DFT results

Compound; Space group; System; Method; Remark; Result; lab value
γ-GaSe; R3m; +0.75% (0001) biaxial strain; rVV10; without LO-TO splitting; ω_max(Γ) 284 cm^-1; unstrained GaSe (γ, R3m): highest zone-centre phonon = 307.4 cm⁻¹ (single crystal, 298 K, A1 mode, Raman scattering)
monteponite (CdO); -; -; PBE+D3(BJ); -; volume 13.2 Å3/atom; volume = 12.95 Å³/atom (diffraction)
monoclinic W4Se5Te3; Cm; -; r²SCAN+rVV10; doubtful: it includes the strain energy of another functional's geometry; heat of formation -0.38 eV/atom; -
orthorhombic W2MoO9; Cmmm; -; PET-MAD-S 1.6 (machine-learned potential); -; volume 14.9 Å3/atom; -
rhombohedral PtAgCu3; R3m; -; PW91; -; mean density of states in a window of roughly ±0.2 eV centred on E_F 0.335 states/eV per atom; -
trigonal Co2NiSi6; P-3m1; at 6 GPa; DFT-PBEsol; -; volume 12.2 Å3/atom; -
tetragonal Sn2GeC; P-4m2; -; DFT-PBEsol; -; "mean density of states in a window of roughly ±0.2 eV centred on E_F 0.174 states/eV per atom; ⟨v_F⟩ 3.695 10⁵ m/s; modulus of rigidity (Hill average) 39.13 GPa; Hill Young's modulus E_H 100.7 GPa; stiffness matrix element C11 126.3 GPa; stiffness matrix element C12 52.53 GPa"; -
rhombohedral TaWCSi; R3m; -; DFT (LDA); -; volume 13.1 Å3/atom; -
Ti2NbTaSi4; Pmmm; -; PET-OMat-S (machine-learned potential); -; lowest q = 0 optical phonon frequency ν_opt (minus sign if imaginary) -30.65 cm^-1; -
triclinic Cs2SiTe4; P-1; -; PBE+D3(BJ); -; average electron effective mass 0.70 m_e; -
tetragonal CaSnZr2O6; P4/mmm; -; DFT-PBE; doubtful: it includes the strain energy of another functional's geometry; heat of formation -2.74 eV/atom; -
B2 NiAl; Pm-3m; at 8 GPa; MACE-MPA-0 (machine-learned potential); -; volume 11.5 Å3/atom; NiAl (Pm-3m) at ambient pressure: volume = 11.96 Å³/atom (diffraction)
GdCo5; P6/mmm; -1.5% uniaxial strain along [0001]; DFT-PBE; -; average lateral strain 0.585 %; -
trigonal SiGe; P3m1; +2% uniaxial deformation along [0001]; Tersoff (force field); -; "energy difference ΔE with respect to the unstrained lattice 4.169 meV per atom; stress along the uniaxial loading direction (positive for tension) 3.132 GPa"; -
monoclinic AgIn; C2/m; +3% (001) biaxial strain, out-of-plane dimension fixed; DFT-r2SCAN; -; "average nearest-neighbor distance 2.881 angstrom; distance from indium to the closest atom in its first coordination shell 2.881 angstrom; longest In–neighbour distance in the first coordination sphere 3.195 angstrom"; -
monoclinic HgZn5S6; Pm; -; DFT (LDA); -; computed minimum direct energy gap 1.480 eV; -